First-principles data

DFT-PBEsol run on rhombohedral Co3AlSnS2 (R-3m) (remark: doubtful: the gap is so narrow that the bands may be crossed or inverted) finished: calculated minimum vertical band gap = 0.358 eV
GW (G0W0@PBE) run on orthorhombic HfSi2C3 (Cmc2_1) finished: calculated minimum vertical band gap = 0.517 eV
revTPSS run on InAlN2 (R3m), -1.6% uniaxial strain along [0001] finished: calculated minimum vertical band gap = 0.456 eV [experiment: Al0.5In0.5N (alloy, wurtzite, P63mc): optical gap = 2.56 eV (film, sputtered on sapphire, degenerate n-type 10^20-10^21 cm-3, Burstein-Moss shifted)]
HSE06@PBE run on ilmenite-type lithium niobate finished: calculated minimum vertical band gap = 5.909 eV [experiment: LiNbO3 (R3c): smallest direct gap = 4.3 eV (single crystal, 298 K, direct transition)]
HSE06@PBE run on rhombohedral PbCdS2 (R3m) finished: calculated minimum vertical band gap = 2.520 eV
HSEsol run on fluorite-type tin dioxide, lattice parameters set to ZrO2 values finished: calculated minimum vertical band gap = 3.027 eV [experiment: unstrained SnO2 (P42/mnm): band gap = 3.5 eV (approximate)]
DFT-PBEsol run on SnSi4C5 (I-4m2) finished: calculated minimum vertical band gap = 1.113 eV
DFT-PBEsol run on rhombohedral Ba2BiTaO6 (R-3) finished: calculated minimum vertical band gap = 2.479 eV [experiment: Ba2BiTaO6 (R-3): band gap = 3.2 eV (film, 40 nm, optical absorption)]
GW (G0W0@PBE) run on monoclinic HfPtS4 (P2/m) (remark: doubtful: the step to a band edge, which was taken from another method's bands, may not hold here) finished: calculated minimum vertical band gap = 1.543 eV
DFT (r2SCAN) run on rhombohedral PZT 50/50 (Pb2ZrTiO6) (R3m) finished: calculated minimum vertical band gap = 3.171 eV
PBE+D3(BJ) run on tetragonal ordered Cd0.25Hg0.75Br2 (P-42m), -1% (001) biaxial strain finished: calculated minimum vertical band gap = 1.509 eV
DFT-PBE run on rhombohedral InAl3P2As2 (R3m), -2.25% (0001) biaxial strain finished: calculated minimum vertical band gap = 1.792 eV